First-principles data

| Formula | Symmetry | System | Theory | Remark | Result | experiment |
|---|---|---|---|---|---|---|
| orthorhombic Al3GaB8 | Fmmm, orthorhombic | - | HSE06 hybrid DFT | doubtful: it includes the strain energy of another functional's geometry | alloy formation enthalpy from the P6/mmm parent compounds AlB2 and GaB2 13.73 meV/atom | - |
| triclinic Ta2Nb5MoAsP7 | P1, triclinic | far configuration | r2SCAN meta-GGA | - | pair binding energy (negative = bound) -0.021 eV | - |
| tetragonal TbScGe | I4/mmm, tetragonal | - | SevenNet-l3i5 (machine-learned potential) | - | mean atomic volume 23.5 Å³/atom | - |
| tetragonal Mg4In4Sn | I4/mmm, tetragonal | Mg_i^{0} center, 27-atom host supercell, chemical potentials taken from the elemental phases | GGA-PBEsol | - | defect formation enthalpy ΔHf 1.99 eV | - |
| rhombohedral Nb4W3(0001) surface | R-3m, rhombohedral | 13.0-Å-thick slab | WC | - | E_vac − EF 3.77 eV | - |
| tetragonal VTaO4 | I-4m2, tetragonal | Va_Ta^{0} center, 30-atom host supercell, chemical potentials taken from the elemental phases | GGA-PBEsol | - | defect formation enthalpy ΔHf 3.60 eV | - |
| B2 PdAl | - | Pt_Pd center, 1 out of 16 | r2SCAN+rVV10 | - | energy of substitution -0.27 eV | - |
| NaLiMgCoF6 | R3 | - | GGA-PBEsol | - | mean atomic volume 11.1 Å³/atom | - |
| tetragonal YSc2Sb3(1 0 0) surface | I4/mmm, tetragonal | 6.3-Å-thick slab | r2SCAN meta-GGA | - | E_vac − EF 4.17 eV | - |
| tetragonal HfPt2Au(1 1 0) surface | P4/mmm, tetragonal | 9.7-Å-thick slab | GGA-PBEsol | - | surface energy 1.49 J/m² | - |
| rhombohedral Ca3Ni7SiGe | R3m, rhombohedral | - | TM | - | calculated band gap 0.00 eV | - |
| monoclinic BaThP2O8 | C2/c, monoclinic | Vac_O^{0} center (site 2 of 4), 48-atom host supercell, chemical potentials taken from the elemental phases | r2SCAN+D4 | - | defect formation enthalpy ΔHf 5.11 eV | - |
| Sc5SiSe2S2 | C2/m | - | r2SCAN meta-GGA | - | mean atomic volume 19.4 Å³/atom | - |
| RhAg3Zn4 | P4/mmm | (110) surface, 6.5 Å film | r2SCAN meta-GGA | doubtful | DOS near EF (about ±0.2 eV) 0.305 states/eV per atom | - |
| Sr3PdP4 | Immm | (010) surface, 13.6 Å film | HISS | - | calculated band gap 0.00 eV | - |
| tetragonal TaMn4Al3(1 1 0) surface | P4/mmm, tetragonal | 10.6-Å-thick slab | SOGGA | doubtful: it includes the strain energy of another functional's geometry | surface energy 2.08 J/m² | - |
| triclinic W2CrTeO12 | P1, triclinic | - | HSE06 hybrid DFT | - | calculated maximum gap around the Fermi energy 3.129 eV; calculated occupied-unoccupied gap 3.129 eV | - |
| trigonal CsCaInBr6(11-20) surface | P312, trigonal | 7.2-Å-thick slab | GGA-PBEsol | - | ionisation energy 6.83 eV | - |
| orthorhombic RaSr3S4 | Cmmm, orthorhombic | In_Sr center (site 1 of 2), 1 out of 12 | HSE06 hybrid DFT | - | calculated maximum gap around the Fermi energy 2.157 eV; calculated occupied-unoccupied gap 0.000 eV | - |
| hexagonal diamond elemental silicon(10-11) surface | P63/mmc, hexagonal | hydrogen-terminated film, 13.2 Å thick | HSE12s | - | calculated band gap 1.32 eV | bulk Si (4-layer polytype, P63/mmc): band gap 1.2 eV (optical transmission) |
| monoclinic TiTa2VSi8 | C2, monoclinic | Va_Ta^{0} center, cell size N_atoms = 36 | MS0 | - | DOS near EF (about ±0.4 eV) 0.363 states/eV per atom | - |
| tetragonal CaIn2Ir4Sn4(0 0 1) surface | I-42m, tetragonal | 14.5-Å-thick slab | r2SCAN+SOC | doubtful: it includes the strain energy of another functional's geometry | surface energy 1.54 J/m² | - |
| monoclinic Ge2Sb4STe7 | Cm, monoclinic | H_i^{0} center, 42-atom host supercell, chemical potentials taken from the elemental phases | OFR2 | doubtful: it includes the strain energy of another functional's geometry | defect formation enthalpy ΔHf 0.31 eV | - |
| WCr | - | (001)-cut slab, ~12 Å thick, outermost W replaced by Mo | r2SCAN meta-GGA | - | DOS near EF (about ±0.2 eV) 0.830 states/eV per atom | - |